{"compound": "rhombohedral Cu2AgPt", "space_group": "No. 160", "method": "SevenNet-l3i5 (machine-learned potential)", "elastic constant C44 [GPa]": 32.04, "νH": 0.378, "longitudinal sound speed in the polycrystalline material [km s⁻¹]": 4.417, "shear sound speed (polycrystalline) [km s⁻¹]": 1.959, "elastic-constant Debye temperature TD [K]": 269.7}
{"compound": "hexagonal sodium sulfide", "space_group": "No. 194", "method": "PBE", "remark": "doubtful: it includes the strain energy of another functional's geometry", "E_form [eV atom⁻¹]": -0.97, "lab value": "Na2S (Fm-3m): formation enthalpy = -365 kJ/mol (298 K, thermochemical tables)"}
{"compound": "tetragonal Ni2MnSb", "space_group": "No. 131", "method": "PBE+D2", "remark": "not the ground state", "N(E) within ~0.4 eV of EF [states/eV per atom]": 0.598, "spin polarisation of the electronic states near the Fermi level [%]": -10.97, "maximum site-projected spin moment [Bohr magnetons]": 3.463}
{"compound": "rhombohedral Ga2InScO6", "space_group": "No. 146", "system": "+4.5% [1-100]/[11-20] shear strain", "method": "PET-OMat-S (machine-learned potential)", "E_strain [meV per atom]": 5.348, "shearing stress [GPa]": 3.377}
{"compound": "orthorhombic PdPtGe2", "space_group": "No. 26", "system": "+3% [001] uniaxial strain", "method": "rSCAN", "computed electronic band gap [eV]": 0.00}
{"compound": "orthorhombic ZrTeS5", "space_group": "No. 38", "method": "PBEsol", "V/N [Å³ per atom]": 29.2}
{"compound": "TiNbN2", "space_group": "P4/mmm", "system": "-1% uniaxial strain along [110]", "method": "PBE", "N(E) within ~0.2 eV of EF [states/eV per atom]": 0.448, "⟨vF⟩ [10⁵ m/s]": 8.108, "E_strain [meV per atom]": 2.245, "uniaxial normal stress (compression negative) [GPa]": -6.500}
{"compound": "monoclinic ordered CGe0.6Si0.4", "space_group": "No. 8", "method": "PBE", "me* [m₀]": 0.33}
{"compound": "Ca2CrO4", "space_group": "I4/mmm", "system": "+3% biaxial strain in the (001) plane, other dimensions held", "method": "PBEsol", "net spin moment [μB/atom]": 0.28}
{"compound": "tetragonal Ru2NbMo", "space_group": "No. 139", "system": "+1.8% [001]/[110] shear strain", "method": "r2SCAN", "N(E) within ~0.2 eV of EF [states/eV per atom]": 1.164, "⟨vF⟩ [10⁵ m/s]": 4.490, "E_strain [meV per atom]": 1.570, "shearing stress [GPa]": 1.837}
{"compound": "rhombohedral Mo2PTe2", "space_group": "No. 166", "method": "r2SCAN+rVV10", "N(E) within ~0.2 eV of EF [states/eV per atom]": 0.715, "spin polarisation of the electronic states near the Fermi level [%]": 59.82, "maximum site-projected spin moment [Bohr magnetons]": 0.590}
{"compound": "tetragonal Mo2W", "space_group": "No. 139", "method": "PET-OMAD-S (machine-learned potential)", "E_form [eV atom⁻¹]": 0.00}
{"compound": "trigonal In3CuAg2Au9", "space_group": "No. 156", "method": "PBE", "E_form [eV atom⁻¹]": -0.03}
{"compound": "rhombohedral Pd3CoTiSi10", "space_group": "No. 160", "method": "PET-OMat-S (machine-learned potential)", "wavenumber of the lowest-lying optical phonon at the Brillouin zone centre (negative if imaginary) [cm⁻¹]": 39.04}
{"compound": "ScTaC2", "space_group": "P63/mmc", "method": "PET-MAD-S 1.6 (machine-learned potential)", "isotropic shear modulus μ (Hill approximation) [GPa]": 115.8, "isotropic Young's modulus in the Voigt–Reuss–Hill (VRH) scheme [GPa]": 291.7, "elastic constant C11 [GPa]": 364.0, "elastic constant C12 [GPa]": 88.17, "elastic constant C13 [GPa]": 141.4, "elastic constant C33 [GPa]": 357.0}
{"compound": "Nb2TiVS8", "space_group": "Cm", "method": "HSE06", "net spin moment [μB/atom]": 0.17}